formula & symmetry & theory & result & measured \\
\hline
vacancy-ordered double perovskite Cs2WCl6 & - & r2SCAN & cell volume per atom 30.4 Å3/atom & volume = 29.87 Å³/atom (293 K, diffraction) \\
W3ReO12 & Im-3m, #229 & PBE & cell volume per atom 14.0 Å3/atom & - \\
SiC & Imm2, #44 & revPBE & cell volume per atom 10.9 Å3/atom & SiC (R3m): volume = 10.33 Å³/atom (diffraction) \\
Fe2Co3Ni3 & P4mm, #99 & PBEsol & length of lattice vector a 3.488 Å; c-axis length 6.962 Å; mass density 9.107 g/cm3; average distance from each atom to its closest neighbor 2.455 Å & - \\